Computed values

With r2SCAN+D3(BJ), we obtain for HfPtS4 (P2/m) (-1.5% biaxial strain in the (100) plane) a longest Hf–X distance (X = first-shell neighbor) of 2.519 Å and a relative change in the (100) interplanar spacing of 1.264 %.
With r2SCAN+rVV10, we obtain for TiAl (titanium monoaluminide) (P2/m, monoclinic) a density of states N(E) averaged over approximately EF ± 0.2 eV of 0.653 states/eV per atom.
Calculations on IrSi₂Ti (P2₁/m, monoclinic) with PBEsol yield a mean atomic volume of 14.0 Å^3/atom.
Calculations on cubic perovskite gadolinium orthoaluminate with PBE yield a mean atomic volume of 10.4 Å^3/atom. Experiment gives GdAlO3 (Pnma) a volume of 10.38 Å³/atom (295 K, diffraction).
Calculations on CoRh (R3̄m, rhombohedral) with MACE-MPA-0 (machine-learned potential) yield a mean atomic volume of 13.0 Å^3/atom.
With PET-OMat-S+D3(BJ) (machine-learned potential), we obtain for ordered Zn₀.₂₅Cd₀.₇₅O (P4̄3m, cubic) (-1% biaxial strain parallel to (001)) a strain energy per atom of 0.606 meV per atom and an average of the two in-plane principal stresses (tension taken as positive) of -0.637 GPa.
Calculations on PtNiSi2 (Pm) (+3% shear strain between [100] and [010]) with PBEsol yield a mean NN distance of 2.353 Å, a shortest center-to-vertex distance in the Ni coordination polyhedron of 2.306 Å and a longest Ni–X distance (X = first-shell neighbor) of 3.029 Å.
Calculations on Mg₂N₄SiSn (C2, monoclinic) (+3.6% biaxial strain parallel to (001)) with r2SCAN yield a mean atomic volume of 12.6 Å^3/atom.
Calculations on a 2D sheet of BiBr₆V (uniaxially strained by +3% along a shortest lattice vector) with WC yield a magnetic moment per atom of 0.25 μB/atom.
With PBE0@PBE, we obtain for a sheet of NbSeSBr2 a calculated VBM–CBM gap of 3.06 eV.
Calculations on Sn2Si (Imm2) with r2SCAN yield a mean atomic volume of 29.6 Å^3/atom.
Calculations on CaF₂ (calcium difluoride) (P4₂/mnm, tetragonal) with PBEsol yield an E_f of -3.89 eV per atom. Experimentally, CaF2 (Fm-3m) has a formation enthalpy of -1220 kJ/mol (298 K).
Calculations on Ge₂NbO₈Zr (I4̄m2, tetragonal) with PBE yield a calculated VBM–CBM gap of 0.00 eV.
Calculations on N₃NbTi₂ (P3̄m1, trigonal) with SevenNet-l3i5 (machine-learned potential) yield an E_f of -1.49 eV per atom.
Calculations on WO₂ (tungsten(IV) oxide) (R3m, rhombohedral) with r2SCAN yield a calculated minimum direct energy gap of 1.698 eV.
Calculations on a 2D sheet of SSeW (under an in-plane biaxial strain of -2.4%) with r2SCAN yield a calculated minimum direct energy gap of 2.152 eV.
With MACE-MPA-0 (machine-learned potential), we obtain for CrN₇Ti₅Zr (I4mm, tetragonal) a stiffness matrix element C44 of 92.82 GPa, a Poisson's ratio (Hill) of 0.271, a polycrystalline longitudinal elastic wave velocity vl of 8.289 km/s, a speed of sound (shear waves, polycrystal) of 4.648 km/s and a Debye temperature ΘD from the average sound velocity of 715.5 K.
With PBEsol, we obtain for a sheet of ZnSnCl6 a frequency of the lowest Γ-point optical mode (negative values denote imaginary frequencies) of 65.30 cm⁻¹.
With PBE, we obtain for FeNiO₄Zn (Imma, orthorhombic) a longest Ni–X distance (X = first-shell neighbor) of 2.094 Å.
With PET-OMAD-S (machine-learned potential), we obtain for C₆Si₅Zr (P3m1, trigonal) a mean atomic volume of 11.3 Å^3/atom.
With PBEsol, we obtain for CuPt-ordered Ga₀.₅Al₀.₅As (uniaxial [0001] strain of +1.5%) an electron effective mass m* of 0.06 m_e.
Calculations on CaMgSn₂ (P4/mmm, tetragonal) (cell parameters taken from CaZnSn₂) with PBEsol yield a density of states N(E) averaged over approximately EF ± 0.2 eV of 0.416 states/eV per atom.
Calculations on Mg2Zn4SSe5 (P3m1) (+0.8% biaxial strain in the (0001) plane) with HSE06@PBE yield a calculated minimum direct energy gap of 2.443 eV.
With PBE, we obtain for MoW (P3m1) (remark: doubtful: it includes the strain energy of another functional's geometry) an E_f of 0.40 eV per atom.